Q: What does GW (G₀W₀@r2SCAN) give for a neutral Se vacancy (VSe) (next to 1 Hg and 3 Zn) in HgZnSe$_2$ in Pmn2$_1$ (32-atom cell)?
A: The computed max. energy gap near E$_F$ is 1.144 eV and the computed highest occupied to lowest unoccupied eigenvalue gap is 1.144 eV.

Task: estimate the r2SCAN+rVV10 result for a Co substitutional on B (CoB) (4-fold site) in magnesium tetraboride in Pnma (1 in 32).
Answer: computed max. energy gap near E$_F$ 0.319 eV and computed highest occupied to lowest unoccupied eigenvalue gap 0.319 eV

Q: What does HSE06 give for ZnBi2F8 in C2/m?
A: The computed max. energy gap near E$_F$ is 6.201 eV and the computed highest occupied to lowest unoccupied eigenvalue gap is 6.201 eV.

Q: What does HSE06 give for beta2-Na2UF6 (remark: doubtful)?
A: The computed max. energy gap near E$_F$ is 3.492 eV.

Q: What does EV93 give for Cl substituting for O (next to 1 Cd, 2 Mg and 1 Sn) in Mg3CdSn2O8 in Imm2 (1 in 16)?
A: The computed max. energy gap near E$_F$ is 1.973 eV and the computed highest occupied to lowest unoccupied eigenvalue gap is 0.000 eV.

Task: estimate the SCAN+rVV10 result for a neutral Po vacancy (VPo) in Rb$_2$PoBr$_6$ in I4/m (36-atom cell).
Answer: computed max. energy gap near E$_F$ 1.746 eV and computed highest occupied to lowest unoccupied eigenvalue gap 0.000 eV

Task: estimate the evGW0@r2SCAN result for Cs$_4$FeO$_3$ in P$\bar{1}$.
Answer: computed max. energy gap near E$_F$ 1.400 eV and computed highest occupied to lowest unoccupied eigenvalue gap 1.400 eV

Q: What does r2SCAN give for Zn substituting for Hg in Sr2HgO2Br2 in C2/m (1 in 4)?
A: The computed max. energy gap near E$_F$ is 3.911 eV and the computed highest occupied to lowest unoccupied eigenvalue gap is 3.911 eV.

Task: estimate the r2SCAN result for Se substituting for N (site 2 of 2) in orthorhombic BeSiN2 in Pna21 (1 in 32) (remark: doubtful: the cell isn't fully relaxed).
Answer: computed max. energy gap near E$_F$ 3.187 eV and computed highest occupied to lowest unoccupied eigenvalue gap 1.732 eV

Q: What does r2SCAN0 give for a S substitutional on F (SF) in RbCl$_2$F in Cm (1 in 9) (remark: doubtful)?
A: The computed max. energy gap near E$_F$ is 2.527 eV.

Q: What does r2SCAN50 give for a B substitutional on C (BC) in HgCoC$_4$N$_4$S$_4$ in I$\bar{4}$ (12.5% B) (remark: doubtful)?
A: The computed max. energy gap near E$_F$ is 4.789 eV.

Task: estimate the r2SCAN+rVV10 result for a Ge substitutional on Pb (GePb) in PbTi$_3$O$_7$ in P2$_1$/m (1 in 4) (remark: doubtful: the cell isn't fully relaxed).
Answer: computed max. energy gap near E$_F$ 1.770 eV and computed highest occupied to lowest unoccupied eigenvalue gap 1.770 eV

Task: estimate the HSE06 result for Se substituting for Zn in chalcopyrite ZnSnAs2 in I-42d (1 in 10).
Answer: computed max. energy gap near E$_F$ 0.777 eV and computed highest occupied to lowest unoccupied eigenvalue gap 0.777 eV
When undoped ZnSnAs2 (I-42d) is measured, the band gap is 0.67 eV.

Q: What does HSE06 give for a neutral S vacancy (VS) (site 3 of 4) in Mg$_2$Pb$_5$S$_4$Se$_3$ in R3m (42-atom cell)?
A: The computed max. energy gap near E$_F$ is 0.697 eV and the computed highest occupied to lowest unoccupied eigenvalue gap is 0.697 eV.

Q: What does r2SCAN give for an Er substitutional on Sr (ErSr) in cubic perovskite strontium metasilicate (25% Er) (remark: doubtful)?
A: The computed max. energy gap near E$_F$ is 0.832 eV.

Q: What does HSE06 give for C substituting for N (site 6 of 6) in BaWN3 in P1 (16.7% C)?
A: The computed max. energy gap near E$_F$ is 0.628 eV, the computed highest occupied to lowest unoccupied eigenvalue gap is 0.628 eV, the total spin moment m$_s$ of the cell is 1 μ_B and the highest spin moment of any atom is 0.121 μ_B.

Q: What does DD-r2SCANH give for a neutral O vacancy (VO) (site 4 of 8) in Ag$_2$Te$_3$Mo$_3$O$_{16}$ in C2 (24-atom cell)?
A: The computed max. energy gap near E$_F$ is 2.783 eV and the computed highest occupied to lowest unoccupied eigenvalue gap is 2.783 eV.
Measurements on undoped Ag2Te3Mo3O16 (C2) find a band gap of 2.85 eV.

Q: What does DD-r2SCANH give for P substituting for S (site 2 of 2) in SeS in P212121 (1 in 16) (remark: doubtful)?
A: The computed max. energy gap near E$_F$ is 1.336 eV.

Task: estimate the revPBE0 result for chalcopyrite copper indium selenide.
Answer: computed max. energy gap near E$_F$ 1.398 eV and computed highest occupied to lowest unoccupied eigenvalue gap 1.398 eV
When it is measured, the band gap is 1.04 eV (chalcopyrite).

Task: estimate the HSE06 result for a Pb substitutional on Ga (PbGa) in CdGaNO in Pca2$_1$ (1 in 8).
Answer: computed max. energy gap near E$_F$ 1.147 eV and computed highest occupied to lowest unoccupied eigenvalue gap 0.000 eV

Q: What does GFN1-xTB (tight binding) give for a neutral Si antisite on the Ge site (SiGe) in GeSi$_2$ in I4$_1$/amd (30-atom cell)?
A: The computed max. energy gap near E$_F$ is 0.234 eV and the computed highest occupied to lowest unoccupied eigenvalue gap is 0.234 eV.

Task: estimate the PBEsol+D3(BJ) result for BeCdZn2S4 in R3m.
Answer: computed max. energy gap near E$_F$ 1.620 eV and computed highest occupied to lowest unoccupied eigenvalue gap 1.620 eV

Task: estimate the rMS-RPBEl result for SrPtTeO$_6$ in P312.
Answer: computed max. energy gap near E$_F$ 2.451 eV and computed highest occupied to lowest unoccupied eigenvalue gap 2.451 eV

Q: What does r2SCAN+D3(BJ) give for P substituting for S in cinnabar (HgS) in P3221 (1 in 12)?
A: The computed max. energy gap near E$_F$ is 0.709 eV and the computed highest occupied to lowest unoccupied eigenvalue gap is 0.571 eV.
When undoped HgS (P3221) is measured, the band gap is 2.0 eV.